{"compound": "CdBe7S5Se3", "space_group": "P3m1, No. 156", "system": "ε_biax = +1.5% in the (0001) plane", "method": "DFT (r2SCAN)", "total (electronic + ionic) dielectric constant": 8.0}
{"compound": "AgAuIn2", "space_group": "P-3m1, No. 164", "method": "PET-OMat-S (machine-learned potential)", "lowest zone-center optical phonon frequency (negative if imaginary) [cm^-1]": 62.19}
{"compound": "Ga2C", "space_group": "P6_3/mmc, No. 194", "method": "DFT (r2SCAN)", "density ρ [g/cm3]": 6.136, "mean nearest-neighbour distance [Å]": 2.135, "unit-cell edge length a [Å]": 3.220, "c-axis length [Å]": 9.131, "average Ga-site bond length (3 nearest neighbors) [Å]": 2.135}
{"compound": "cubic zirconium(III) nitride", "system": "ε_biax = +3% in the (111) plane", "method": "TM", "electronic DOS in a window of about ±0.2 eV centered on the Fermi energy [states/eV per atom]": 0.334, "Fermi velocity averaged over the Fermi surface [10⁵ m/s]": 9.832, "direction-averaged Drude plasma frequency [eV]": 8.398, "ω_p (basal plane) [eV]": 8.344, "free-carrier plasma energy in the c direction [eV]": 8.504, "mean ρ_0 × λ over crystal directions [10⁻¹⁶ Ω m²]": 7.069, "expt.": "ZrN (Fm-3m): plasma energy = 7.66 eV (film, 295 K, Drude-Lorentz fit to published optical spectra), plasma energy = 8.07 eV (at room temperature, by spectroscopic ellipsometry, on an epitaxial film)"}